MoSeTe [R3m], two-dimensional crystal, 1 ML by LDA → calculated smallest direct gap 1.414 eV
HgS(10-10) slab [P63mc], 3.6-Å-thick slab by PBEsol → calculated smallest direct gap 0.787 eV [lab value: bulk HgS (P3221): band gap = 2.0 eV]
SnSiO4 [P-421m], (100) surface, 6.7 Å film by HSE06@PBE → calculated smallest direct gap 3.654 eV
alpha-SnO [P4/nmm], sheet, 3 layers by optB88-vdW → calculated smallest direct gap 1.914 eV [lab value: bulk SnO (P4/nmm): smallest direct gap = 2.27 eV]
orthorhombic MgSiN2 [Pna21] by PBE0@PBE → calculated smallest direct gap 6.641 eV [lab value: MgSiN2 (Pna21): smallest direct gap = 6.35 eV (film, optical transmittance)]
SnGeO4(100) slab [P-421m], 6.9-Å-thick slab by PBE0@PBE → calculated smallest direct gap 4.106 eV
K2PtSi2(11-20) slab [P-3m1], 5.7-Å-thick slab by PBE (remark: doubtful: the cells may differ in a second way, such as a distortion that only some of them made, so their differences needn't come from the stated change) → calculated smallest direct gap 0.398 eV
WMo3S8 [Cm], two-dimensional crystal, thickness of 2 layers by HSE06 → calculated smallest direct gap 2.121 eV
K4HfCS6 [Imm2] by HSE06@PBE → calculated smallest direct gap 3.180 eV
MgGeO3 [C2/m] by HSE06@PBE → calculated smallest direct gap 4.042 eV [lab value: MgGeO3 (Pbca): optical gap = 5.68 eV (polycrystal, 295 K, diffuse reflectance)]
KNaTe(001) slab [Pnma], 9.4-Å-thick slab by HSE06@PBE → calculated smallest direct gap 2.470 eV
ScInN2 [P3m1], (11-20) surface, 5.3 Å film by PBE → calculated smallest direct gap 1.125 eV